Calculated properties

At the PET-OMAD-S (machine-learned potential) level, SrCaAuAs (F-43m) shows a compression modulus of 49 GPa.
According to hybrid DFT (HSE06), Mn2CdSi (P4/mmm) (remark: doubtful) has a compression modulus of 61 GPa.
At the DFT-PBEsol level, Hf2TaC2N (I4mm) shows a compression modulus of 289 GPa.
According to DFT-PBEsol, CaMg<sub>2</sub>AsBi (P3m1) has a compression modulus of 45 GPa.
According to DFT-PBEsol, Al<sub>5</sub>PAs<sub>2</sub>Sb<sub>2</sub> (Imm2) has a compression modulus of 66 GPa.
According to HSE03, Sc<sub>6</sub>Al<sub>2</sub>O (Fm-3m) has a compression modulus of 83 GPa.
According to PET-OMAD-S (machine-learned potential), Sc<sub>3</sub>In<sub>3</sub>YN<sub>7</sub> (R3m) has a compression modulus of 180 GPa.
According to DFT-PBEsol, PdTe2 (Pa-3) has a compression modulus of 92 GPa. Experimentally, PdTe2 (trigonal layered CdI2-type, P-3m1) has a bulk modulus of 62.9 GPa (powder, 300 K, high-pressure XRD).
At the MACE-MPA-0 (machine-learned potential) level, GdSc<sub>4</sub> (I4/mmm) (remark: not the ground state) shows a compression modulus of 46 GPa.
According to MACE-MPA-0 (machine-learned potential), ZrRhNiCu (Pmmm) has a compression modulus of 182 GPa.
According to DFT-PBEsol, Mg<sub>2</sub>Pt<sub>6</sub>C (Fm-3m) has a compression modulus of 218 GPa.
At the DFT-PBEsol level, Na4KH5 (R-3m) shows a compression modulus of 21 GPa.